Simulation summary

RbPbI2Br [P4/mmm], at 1 GPa by PBE+D3 => CBM effective mass 0.12 m0
Ca2SnS4 [Ama2], constrained to the Sr2SnS4 lattice by HSE06@PBE => calculated band gap Eg 3.28 eV [expt.: unstrained Ca2SnS4 (orthorhombic): band gap 2.32 eV]
potassium peroxide [P-62m] by DFT-PBE (remark: without LO-TO splitting) => highest optical phonon frequency at Γ 816 1/cm [expt.: KO (Cmce): highest zone-centre phonon 762 cm⁻¹ (powder, Raman)]
Cd2Bi2Te5 [P-3m1] by MS2 (remark: doubtful: it includes the strain energy of another functional's geometry) => ΔHf -0.16 eV per atom
tetragonal lanthanum niobate, -1.5% (001) biaxial strain by DFT-PBEsol => relative change in the (001) interplanar spacing 1.418 %
Co4NiSi10 [R-3m] by DFT-PBEsol => lattice parameter along the a axis 3.761 Å, c-axis lattice parameter 46.14 Å, crystal density 5.071 g/cm3, mean nearest-neighbour (NN) spacing 2.286 Å, minimum distance from Si to its nearest neighbors 2.263 Å, largest Si–ligand distance in the first coordination shell 2.670 Å
Li2PbNBi [P4mm] by DFT-PBEsol => crystal density 7.774 g/cm3, mean nearest-neighbour (NN) spacing 2.336 Å, lattice parameter along the a axis 3.336 Å, c-axis lattice parameter 8.523 Å, average N-site bond length (4 nearest neighbors) 2.017 Å
TiNbN2 [P-6m2] by PET-OMAD-S (machine-learned potential) => C44 120.5 GPa, Voigt-Reuss-Hill Poisson ratio ν_VRH 0.274, aggregate compressional wave velocity VP 8.105 km/s, polycrystalline transverse sound velocity 4.524 km/s, Debye temperature derived from elastic moduli 699.2 K
LaY [R-3m] by DFT-PBE => lattice parameter along the a axis 3.679 Å, c-axis lattice parameter 17.67 Å, crystal density 5.480 g/cm3, mean nearest-neighbour (NN) spacing 3.631 Å
indium phosphide, uniaxial strain ∥ [111]: +1% by GW (G0W0 from PBE) => calculated band gap Eg 1.22 eV [expt.: unstrained InP (zincblende, F-43m): band gap 1.41 eV (0 K)]
omeiite (OsAs2) [Pnnm] by DFT-PBEsol => crystal density 11.16 g/cm3, mean nearest-neighbour (NN) spacing 2.442 Å, lattice parameter along the a axis 5.428 Å, cell length b 6.194 Å, c-axis lattice parameter 3.010 Å, average Os-site bond length (6 nearest neighbors) 2.470 Å [expt.: density 11.191 g/cm³ (loellingite), a = 5.412, b = 6.19, c = 3.013 Å (on the paper's own axes)]
Ru7B3 [P63mc], -2% (10-10) biaxial strain by DFT (r2SCAN) => c-axis lattice parameter 4.616 Å, crystal density 11.02 g/cm3, mean nearest-neighbour (NN) spacing 2.118 Å, minimum distance from Ru to its nearest neighbors 2.102 Å, largest Ru–ligand distance in the first coordination shell 2.216 Å, relative change in the (10-10) interplanar spacing 2.058 % [expt.: unstrained Ru7B3 (D10_2 (Fe3Th7 type), P63mc): a = 7.465, c = 4.715 Å; unstrained Ru7B3 (P63mc): density 10.789 g/cm³ (X-ray)]
vanadium(V) oxyfluoride [P21/c] by HSEsol => calculated minimum direct band gap 5.216 eV
GeSi2 [C2/m], +1.5% (001) biaxial strain by Tersoff (force field) => softest optical mode frequency at q = 0 (negative if unstable) 151.2 1/cm
Ru2Ni [P-62m] by DFT-PBEsol => density of states within about 0.2 eV of the Fermi energy 1.147 states/eV per atom, direction-averaged ωp 4.751 eV, ab-plane unscreened plasma frequency 4.451 eV, intraband plasma energy for polarisation parallel to the c axis 5.301 eV, orientationally averaged ρλ figure of merit 6.927 10⁻¹⁶ Ω m², in-plane ρλ product 8.006 10⁻¹⁶ Ω m²
Ta3Si5 [P4/mmm] by DFT (r2SCAN) => density of states within about 0.2 eV of the Fermi energy 0.737 states/eV per atom